Computed values

Formula	Symmetry	Case	Functional	Remark	Result	experiment
TaRhCu(013) surface	Pnma, orthorhombic	-	r2SCAN meta-GGA	-	work function 4.56 eV	-
MnCrTa<sub>2</sub>N<sub>2</sub>	P4mm, tetragonal	-	GGA-PBEsol	-	shear modulus 177 GPa; elastic modulus 450 GPa	-
BiB<sub>2</sub>Se<sub>6</sub>	P-1, triclinic	-	r2SCAN+rVV10	-	density 4.68 g/cc; E<sub>compound</sub> − E<sub>competing</sub> phases 38 meV atom⁻¹; cohesive energy per atom 3.68 eV atom⁻¹	-
Ruddlesden–Popper Sr<sub>3</sub>Ti<sub>2</sub>O<sub>7</sub>	-	-	r2SCANh	-	calculated bandgap energy 3.21 eV	band gap = 3.2 eV (layered perovskite)
LaTiSbS<sub>6</sub>	P2<sub>1</sub>/m, monoclinic	-	r2SCAN+rVV10	-	formation energy from the elements -1.20 eV atom⁻¹	-
CuCoAsO5	P-1	-	r2SCAN+U+rVV10	-	energy change from FM to the most stable non-FM ordering -14 meV per magnetic atom	-
CsSi	I4<sub>1</sub>/acd, tetragonal	-	r2SCAN meta-GGA	-	net spin moment 0.00 μB per atom	-
Hf2Si	Fddd	(130) surface	r2SCAN meta-GGA	-	work function 4.29 eV	-
Li<sub>3</sub>AlF<sub>6</sub>	P-3c1, trigonal	-	r2SCAN0	-	formation energy from the elements -3.57 eV atom⁻¹	Li3AlF6 (B): formation enthalpy = -808.7 kcal/mol, or -3.507 eV/atom (298 K)
RbBaFe<sub>3</sub>O<sub>6</sub>	C222<sub>1</sub>, orthorhombic	-	r2SCAN meta-GGA	-	cell volume per atom 18.5 Å³ per atom	-
Li<sub>3</sub>AlSiO<sub>4</sub>(CO<sub>3</sub>)	P-1, triclinic	-	HSE06 hybrid DFT	-	calculated bandgap energy 7.40 eV	-
Fe<sub>7</sub>Co<sub>8</sub>Sn	Pm-3m, cubic	-	r2SCAN meta-GGA	-	maximum on-site magnetic moment 3.14 Bohr magnetons; magnetisation μ<sub>0M</sub> 2.14 T; magnitude of the spin polarisation P at the Fermi energy 9 %; energy change from FM to the most stable non-FM ordering 310 meV per magnetic atom	-
Na<sub>2</sub>C<sub>2</sub>	Immm, orthorhombic	-	LAK	-	cell volume per atom 17.2 Å³ per atom	volume = 18.05 Å³/atom (diffraction)
ordered In<sub>0.5</sub>Ga<sub>0.5</sub>O	P2<sub>1</sub>/m, monoclinic	-	r2SCAN meta-GGA	-	formation energy from the elements -1.65 eV atom⁻¹	-
K<sub>2</sub>CuFe<sub>2</sub>(SH)S<sub>3</sub>	Aem2, orthorhombic	-	r2SCAN meta-GGA	-	bulk modulus B 31 GPa	-
ordered Mg<sub>0.25</sub>Zn<sub>0.75</sub>Se(103) surface	I-42m, tetragonal	-	r2SCAN meta-GGA	-	specific surface energy 0.57 J m⁻²	-
BaY<sub>3</sub>Si<sub>2</sub>	C2/m, monoclinic	-	r2SCAN meta-GGA	the magnetic order is undecided	maximum on-site magnetic moment 0.20 Bohr magnetons; magnetisation μ<sub>0M</sub> 0.03 T; magnitude of the spin polarisation P at the Fermi energy 36 %	-
Ni<sub>6</sub>CrO<sub>8</sub>	Fm-3m, cubic	start: HSE06	spin-polarised G0W0@HSE06 (with r2SCAN+U's spin-orbit coupling added)	-	G0W0(HSE06) quasiparticle gap including SOC 2.53 eV; conduction band edge spin splitting (HSE06+G0W0 with SOC) 1.22 eV; energy of the lowest unoccupied d state above the CBM (G0W0 on HSE06, with SOC) 0.00 eV	-
Co3SnSi	P4/nmm	-	r2SCAN meta-GGA	the magnetic order is undecided	net spin moment 0.85 μB per atom	-
MgV<sub>2</sub>TcO<sub>6</sub>	R3, rhombohedral	-	r2SCAN meta-GGA	-	net spin moment 0.10 μB per atom	-
ThSi	Cmcm	-	derived from the RPA on the volume (on r2SCAN's orbitals)	-	thorium mass per unit volume (RPA) 7.97 g/cc	-
ordered Zr<sub>0.5</sub>Ti<sub>2.5</sub>VMn<sub>2</sub>C	I-4m2, tetragonal	-	r2SCAN meta-GGA	-	cell volume per atom 14.2 Å³ per atom	-
Gd<sub>2</sub>MoO<sub>5</sub>	P2/m, monoclinic	-	r2SCAN meta-GGA	-	density 7.44 g/cc; E<sub>compound</sub> − E<sub>competing</sub> phases 26 meV atom⁻¹; cohesive energy per atom 6.65 eV atom⁻¹	-
InVI<sub>3</sub>	Pnma, orthorhombic	-	r2SCAN+U+rVV10	-	maximum on-site magnetic moment 2.71 Bohr magnetons; magnetisation μ<sub>0M</sub> 0.21 T; energy change from FM to the most stable non-FM ordering 1 meV per magnetic atom	-